crystal & space group & case & lab value & theory & remark & mean electron effective mass [m_e] \\
\hline
cubic boron nitride & - & +1% (110) biaxial strain & - & mBJ & - & 0.40 \\
calcite-type ScBO3 & R-3c & - & - & r²SCAN & - & 1.48 \\
In2AlN3 & P-3m1 & +2.4% uniaxial strain along [0001] & - & revPBE & - & 0.16 \\
PbFI & P4/nmm, tetragonal & - & - & GLLB-SC & - & 0.39 \\
InScN₂ & R3m, rhombohedral & - & - & GGA-PBEsol & - & 0.20 \\
K3AuO & Pm-3m & - & - & GLLB-SC & - & 0.53 \\
LiYTe₂ & R3̄m, rhombohedral & - & - & WC & - & 0.36 \\
fluorite CdF2 & Fm-3m & at 9 GPa & CdF2 (Fm-3m) at ambient pressure: electron mass 0.4 m_e & WC & - & 0.37 \\
3C-carborundum & - & P = 10 GPa & SiC (zincblende, F-43m) at ambient pressure: electron mass 0.31 m_e & GFN1-xTB (tight binding) & - & 0.42 \\
Ba₂SeO & P4/mmm, tetragonal & - & - & GGA-PBEsol & - & 0.40 \\
zinc blende ZnS & - & P = 7.5 GPa & ZnS (cubic, F-43m) at ambient pressure: electron mass 0.34 m_e & revPBE+D3(BJ) & - & 0.20 \\
zinc-blende BP & F-43m & +1.5% biaxial strain in the (110) plane, other dimensions held & unstrained BP (zincblende, F-43m): electron mass 0.67 m_e (300 K) & GGA-PBE & - & 0.32 \\
zinc blende indium(III) phosphide & F4̄3m, cubic & - & electron mass 0.077 m_e (conductivity) & GGA-PBE & - & 0.05 \\
ZnO & F-43m & +2.4% uniaxial strain along [110], other dimensions held & unstrained ZnO (hexagonal (C6v), P63mc): electron mass 0.28 m_e (single crystal) & PBE+D3(BJ) & - & 0.12 \\
cubic BAs & F-43m & +1.5% biaxial strain in the (001) plane & - & LDA & - & 0.29 \\
rhombohedral aluminium carbide & - & P = 20 GPa & - & r²SCAN & - & 0.34 \\
tetragonal PbTiO3 & P4mm & +2% biaxial strain in the (001) plane, other dimensions held & - & r²SCAN & doubtful & 0.94 \\
Sc₂GaN₃ & I4/mmm, tetragonal & ε_[001] = -1.5%, uniaxial & - & GGA-PBE & - & 0.25 \\
MgZnO₂ & P4̄m2, tetragonal & -2% (100) biaxial strain & - & PBE+rVV10L & - & 0.26 \\
cubic antiperovskite K₃IO & - & - & - & GLLB-SC & - & 0.41 \\
Sc₂AlN₃ & I4/mmm, tetragonal & ε_[001] = +3%, uniaxial & - & TASK & - & 0.27 \\
zinc blende cadmium(II) selenide & F4̄3m, cubic & (001) in-plane biaxial strain of +1%, no out-of-plane cell relaxation & CdSe (F-43m): electron mass 0.119 m_e (film, doped, 10.5 nm, 4.2 K, cyclotron resonance) & GGA-PBE & - & 0.06 \\
Sc₂InN₃ & I4/mmm, tetragonal & - & - & TPSS & - & 0.29 \\
wurtzite aluminium nitride & - & (0001) in-plane biaxial strain of +2%, no out-of-plane cell relaxation & - & RPBE+D3(BJ) & - & 0.40 \\